| Compound | Symmetry | Case | Theory | Remark | Result | experimental value |
|---|---|---|---|---|---|---|
| orthorhombic Ni2Pd2Sn3 | Amm2 | - | PET-OMat-S (machine-learned potential) | without LO-TO splitting | ω_max(Γ) 211 1/cm | - |
| trigonal Mg2Y3Ga | P-3m1 | - | mBEEF | - | calculated band gap Eg 0.00 eV | - |
| BaAg2SiS3Se | Cmc21 | - | DFT-HSE06 | - | calculated band gap Eg 1.84 eV | - |
| tetragonal BaPbTa2O6 | P4/mmm | - | r²SCAN+rVV10 | - | density of states within about 0.2 eV of the Fermi energy 0.336 states/eV per atom | - |
| monoclinic SrSnSb2O8 | C2/m | - | DFT-HSE06 | - | effective mass of electrons 0.39 m_e | - |
| La3AuGa5 | P-62m | - | MVS | - | density of states within about 0.2 eV of the Fermi energy 0.442 states/eV per atom | - |
| C20H8S2 | P21/c | at 6 GPa | rVV10 | - | effective mass of electrons 2.36 m_e | - |
| cubic Zr4Au4AlGa3 | P-43m | uniaxially strained by +3% along [001], zero transverse strain | DFT-HSE06 | - | strong-absorption edge at α = 10 × 10⁴ cm⁻¹ 1.294 eV; optical reflectance for 589 nm light 47.49 %; n at 589 nm 5.023; extinction coefficient k at 589 nm 1.411; n at 193 nm 1.369; extinction coefficient k at 193 nm 2.040 | - |
| Heusler NbCo2Al | Fm-3m | at 2 GPa | DFT-HSE06 | - | magnetic moment 0.50 μB/atom | NbCo2Al (Fm-3m) at ambient pressure: saturation moment per atom = 0.3375 μB |
| tetragonal Fe6GaTl | P4/mmm | - | DFT-r2SCAN | - | density of states within about 0.2 eV of the Fermi energy 0.554 states/eV per atom; spin polarization ratio near the Fermi energy -37.78 %; G_Hill 49.03 GPa; aggregate Young's modulus Y (VRH) 131.5 GPa; elastic stiffness c11 159.6 GPa; elastic stiffness c12 130.2 GPa | - |
| trigonal Zr6C2N | P-31m | - | DFT-HSE06 | - | calculated band gap Eg 0.00 eV | - |
| trigonal Au3Cu2 | P-3m1 | under uniaxial strain of +3.6% in the [11-20] direction | DFT-PBEsol | - | volume 16.0 A^3/atom | - |
| rhombohedral AuCuO2 | R-3m | - | DFT-PBEsol | - | volume 14.0 A^3/atom | - |
| orthorhombic Mo3WTe8 | Imm2 | under uniaxial strain of -2.4% in the [100] direction | r²SCAN+rVV10 | - | volume 25.4 A^3/atom | - |
| tetragonal MgY2SiN4 | I-42m | - | WC | - | direction-averaged hole mass mh (harmonic mean) 1.500 m_e | - |
| monoclinic Ru4Rh3Co | Pm | (001) plane strained biaxially by +1.6% | DFT-r2SCAN | - | magnetic moment 0.32 μB/atom | - |
| tetragonal Sc4BiS3 | I4/mmm | - | MACE-MPA-0 (machine-learned potential) | - | volume 20.3 A^3/atom | - |
| monoclinic Cd5Al2 | C2/c | - | DFT-PBEsol | - | formation energy per atom 0.11 eV atom⁻¹ | - |
| hexagonal MnNi3 | P63/mmc | - | PET-OMat-S (machine-learned potential) | - | G_Hill 82.42 GPa; aggregate Young's modulus Y (VRH) 212.2 GPa; elastic stiffness c11 287.8 GPa; elastic stiffness c12 119.9 GPa; elastic stiffness c13 89.52 GPa; elastic stiffness c33 325.7 GPa | - |
| GeO | P4/nmm | - | TASK | - | median optical excitation energy 6.658 eV | - |
| tetragonal BeCu2TiTe4 | I-4 | - | DFT-r2SCAN | - | calculated minimum direct energy gap 0.947 eV | - |
| tetragonal FePtAl2 | P4/mmm | - | DFT-HSE06 | - | volume 12.6 A^3/atom | - |
| tetragonal LaFeIrSn2 | I-4m2 | - | DFT (LDA) | not the ground state | density of states within about 0.2 eV of the Fermi energy 1.313 states/eV per atom; spin polarization ratio near the Fermi energy -34.49 %; maximum site-projected spin moment 2.011 μB | - |
| AgHgPS4 | I-4 | - | PET-MAD-S 1.6+D3(BJ) (machine-learned potential) | - | bulk modulus B0 34 GPa | - |